Simulation summary

Within WC, Bi2Mg2Ca in P-3m1, no. 164 (P = 4 GPa) is found to have a conduction-band effective mass of 0.29 m_0.
wurtzite ZnO in P63mc (+1.2% biaxial strain in the (0001) plane) was studied in HSE06@PBE, where its theoretical minimum direct energy gap equals 2.589 eV. As measured, unstrained ZnO (P63mc) has a band gap of 3.3 eV (298 K).
chalcopyrite AGSe was studied in PET-OMAD-S (machine-learned potential) (remark: without LO-TO splitting), where its ω_max(Γ) equals 234 1/cm. As measured, it has a highest zone-centre phonon of 252 cm⁻¹ (by infrared spectroscopy).
Ru2NbTa in P4/mmm, no. 123 was studied in DFT-r2SCAN, where its cell volume per atom equals 15.9 Å^3/atom.
NbSiC2 in P3m1 was studied in DFT-r2SCAN, where its bulk modulus K equals 199 GPa.
rock-salt titanium nitride in Fm-3m, no. 225 was studied in RPBE, where its density of states within about 0.2 eV of the Fermi energy equals 0.442 states/eV per atom, its mean carrier speed at the Fermi energy equals 6.798 10⁵ m/s, its unscreened plasma energy averaged over polarisation directions equals 7.489 eV and its ρ × λ (directional average) equals 6.142 10⁻¹⁶ Ω m². Experimentally, it has a plasma energy of 7 eV.
AlAg2Y in Fm-3m, no. 225 was studied in DFT-PBEsol, where its cell volume per atom equals 19.1 Å^3/atom.
rock-salt scandium arsenide in Fm-3m, no. 225 (-2% (001) biaxial strain) was studied in DFT-PBE, where its cell volume per atom equals 19.9 Å^3/atom. In the lab, unstrained ScAs (Fm-3m) shows a volume of 20.39 Å³/atom (diffraction).
hexagonal WC in P-6m2 (+2.25% biaxial strain in the (10-10) plane, other dimensions held) was studied in CHGNet 0.3.0 (machine-learned potential), where its energy relative to the unstrained structure equals 18.40 meV atom⁻¹ and its direction-averaged in-plane stress σip (positive for tension) equals 13.33 GPa.
Ta in Im-3m was studied in DFT-r2SCAN, where its cell volume per atom equals 18.2 Å^3/atom. Experimentally, it has a volume of 18.06 Å³/atom (diffraction).
In2Zn in Fm-3m, no. 225 was studied in WC, where its second-order elastic constant C44 equals 11.98 GPa, its Poisson's ratio (Voigt–Reuss–Hill average) equals 0.377, its longitudinal wave speed cL in a polycrystal equals 3.092 km/s, its isotropic aggregate VS equals 1.372 km/s and its Debye temperature ΘD from the average sound velocity equals 162.1 K.
Sn2SrP2 in P-3m1, no. 164 was studied in PET-OMat-S (machine-learned potential) (remark: without LO-TO splitting), where its ω_max(Γ) equals 258 1/cm.
Within DFT-PBE, MoWGe4 in P4/mmm, no. 123 is found to have a cell volume per atom of 15.6 Å^3/atom.
Within revPBE, AgCuPt in F-43m is found to have a lowest q = 0 optical phonon frequency ν_opt (minus sign if imaginary) of 124.9 1/cm.
Within DFT-PBEsol, MoWSi4 in Cmmm, no. 65 is found to have a lowest q = 0 optical phonon frequency ν_opt (minus sign if imaginary) of 176.2 1/cm, an electron-phonon coupling constant λ of 0.090 and an electron mean free path at 300 K of 39.51 nm.
Within PET-OMat-S+D3(BJ) (machine-learned potential), Sr2NI (strontium nitride iodide) in R-3m, no. 166 is found to have a cell volume per atom of 26.4 Å^3/atom. When Sr2NI (R-3m) is measured, the volume is 26.69 Å³/atom (150 K, diffraction).
Within DFT-r2SCAN, AlBP2 in P3m1, no. 156 (+3% [1-100] uniaxial strain) is found to have an energy relative to the unstrained structure of 8.084 meV atom⁻¹ and a uniaxial stress (tension positive) of 5.330 GPa.
Within DFT-PBEsol, Hg3Zr in Pm-3m, no. 221 (remark: without LO-TO splitting) is found to have an ω_max(Γ) of 136 1/cm.
Be4Te3S in P-43m, no. 215 was studied in DFT-PBEsol, where its bulk modulus K equals 67 GPa.
half-Heusler TiCoSb in F-43m was studied in rVV10, where its cell volume per atom equals 17.3 Å^3/atom.
zinc-blende gallium antimonide in F-43m, no. 216 was studied in DFT-PBEsol, where its bulk modulus K equals 52 GPa. In experiments on it, the bulk modulus is 57 GPa.
zircon-type yttrium phosphate was studied in rSCAN, where its conduction-band effective mass equals 1.55 m_0.
Within DFT-r2SCAN, AlBaSi in P-6m2, no. 187 (in the BaAlGe lattice) is found to have a bulk modulus K of 47 GPa.
Within DFT-PBEsol, rock-salt ScP in Fm-3m is found to have a Poisson's ratio (Voigt–Reuss–Hill average) of 0.235, a longitudinal wave speed cL in a polycrystal of 7.470 km/s, an isotropic aggregate VS of 4.394 km/s and a Debye temperature ΘD from the average sound velocity of 552.0 K.
Within WC, C15 Zn2Zr in Fd-3m, no. 227 (-1% [001] uniaxial strain) is found to have a density of states within about 0.2 eV of the Fermi energy of 1.226 states/eV per atom.
B2 MoW in Pm-3m, no. 221 was studied in PET-OMat-S (machine-learned potential) (remark: without LO-TO splitting), where its ω_max(Γ) equals 176 1/cm.
MoZrSi2 in R-3m, no. 166 (in the ZrTaSi2 lattice) was studied in SevenNet-0 (machine-learned potential) (remark: doubtful: it relaxed to a cell whose proportions differ from the given one's by over 8%), where its second-order elastic constant C11 equals 125.8 GPa, its second-order elastic constant C12 equals 109.4 GPa, its second-order elastic constant C13 equals 121.3 GPa, its second-order elastic constant C33 equals 114.3 GPa and its second-order elastic constant C44 equals 68.70 GPa.
2H-silicon carbide in P6_3mc, no. 186 (P = 4 GPa) was studied in GFN1-xTB (tight binding), where its cell volume per atom equals 11.1 Å^3/atom. Experimentally, SiC (P63mc) at ambient pressure has a volume of 10.34 Å³/atom (diffraction).
Within DFT (LDA), HfPt2Sn in Fm-3m is found to have a theoretical band-gap energy of 0.00 eV.
AgAu in P4/mmm, no. 123 was studied in DFT-PBEsol, where its density equals 15.11 g cm⁻³, its average nearest-neighbour interatomic distance equals 2.854 angstrom, its a equals 2.854 angstrom, its unit-cell edge length c equals 4.115 angstrom and its average of the 12 shortest interatomic distances from the Ag site equals 2.872 angstrom.
NiAs-type VP in P63/mmc was studied in DFT-PBEsol (remark: doubtful), where its mean carrier speed at the Fermi energy equals 2.422 10⁵ m/s.
Within DFT-r2SCAN, Ni2CaSi2 in I4/mmm, no. 139 is found to have a cell volume per atom of 15.1 Å^3/atom.